DFT results

When trigonal Au5CuSn6 (P-3m1, No. 164) (ε_biax = +1.6% in the (0001) plane) is calculated with r²SCAN, the average volume per atom is 22.7 Å3/atom. When monoclinic Pd2Ag7Cu3Sn4 (Pm, No. 6) (-2.4% strain applied along the [001] axis) is calculated with PET-OMat-S (machine-learned potential), the average volume per atom is 17.6 Å3/atom. When trigonal Ga2AsSb (P3m1, No. 156) is calculated with r²SCAN, the average volume per atom is 25.8 Å3/atom. When VW2Ge3Si3 (Cm) (-3% biaxial strain in the (001) plane) is calculated with PBEsol, the average volume per atom is 13.2 Å3/atom. When rhombohedral RbBe2BO3F2 (R32, No. 155) is calculated with PET-OMAD-S (machine-learned potential), the average volume per atom is 12.7 Å3/atom. When it is measured, the volume is 12.53 Å³/atom (293 K, diffraction). When rhombohedral Li2Sr6SbAsO12 (R-3, No. 148) is calculated with PET-OMat-S (machine-learned potential), the average volume per atom is 14.0 Å3/atom. We ran LDA on B20 CoGe and found that its average volume per atom is 11.7 Å3/atom. When hexagonal TiS (P63/mmc, No. 194) (-1% strain applied along the [0001] axis) is calculated with PET-OMAD-S (machine-learned potential), the average volume per atom is 14.2 Å3/atom. Measurements on unstrained TiS (P63/mmc) find a volume of 15.18 Å³/atom (diffraction). When C49 HfSi2 (Cmcm) is calculated with r²SCAN, the average volume per atom is 16.2 Å3/atom. When HfSi2 (Cmcm) is measured, the volume is 16.23 Å³/atom (diffraction). We ran PBEsol on monoclinic Ti2GeSi3 (C2, No. 5) and found that its average volume per atom is 14.3 Å3/atom. We ran r²SCAN on hexagonal close-packed Rh (+0.5% strain applied along the [0001] axis) and found that its average volume per atom is 13.8 Å3/atom. Experimentally, unstrained Rh (Fm-3m) has a volume of 13.75 Å³/atom (diffraction). When monoclinic Zr4Ti3N7 (C2/m, No. 12) (ε_biax = -1% in the (001) plane) is calculated with PBEsol, the average volume per atom is 10.6 Å3/atom. We ran PET-OMat-S (machine-learned potential) on orthorhombic TaRe2Mo2P5 (Amm2, No. 38) and found that its average volume per atom is 14.7 Å3/atom. We ran PBE on HgZnSe2 (P3m1) and found that its average volume per atom is 27.0 Å3/atom. We ran PBE on AgCu3O2 (R-3m) (at 4 GPa) and found that its average volume per atom is 14.1 Å3/atom. When tetragonal TlCuTiN2 (P-4m2, No. 115) is calculated with PBEsol, the average volume per atom is 16.0 Å3/atom. When BaFe2S3 (Cmcm) (+1.5% uniaxial strain along [100]) is calculated with PET-MAD-S 1.6 (machine-learned potential), the average volume per atom is 20.0 Å3/atom. In the lab, unstrained BaFe2S3 (Cmcm) shows a volume of 21.70 Å³/atom (diffraction). We ran PBEsol on β-brass (CuZn) (Pm-3m) and found that its average volume per atom is 12.4 Å3/atom. As measured, it has a volume of 12.77 Å³/atom (diffraction). When tetragonal Ag4Cl3Br (P4/mmm, No. 123) is calculated with GFN1-xTB (tight binding), the average volume per atom is 19.9 Å3/atom. We ran PBE on orthorhombic Nb2CSi (Pmmn, No. 59) and found that its average volume per atom is 14.3 Å3/atom. We ran r²SCAN on tetragonal Hf2ZrNbO8 (P-4m2, No. 115) (-0.75% strain applied along the [110] axis) and found that its average volume per atom is 10.9 Å3/atom. We ran LDA on rock-salt PbTe (Fm-3m) (+2% biaxial strain in the (001) plane) and found that its average volume per atom is 33.3 Å3/atom. In experiments on unstrained PbTe (Fm-3m), the volume is 33.90 Å³/atom (diffraction). We ran revPBE on tetragonal AgNaO (P4/mmm, No. 123) and found that its average volume per atom is 17.1 Å3/atom. When AgNaO (I-4m2) is measured, the volume is 17.37 Å³/atom (diffraction). We ran PET-OMat-S (machine-learned potential) on orthorhombic AlTaO4 (Cmc21, No. 36) and found that its average volume per atom is 12.2 Å3/atom. Measurements on AlTaO4 (C2/m) find a volume of 11.73 Å³/atom (diffraction).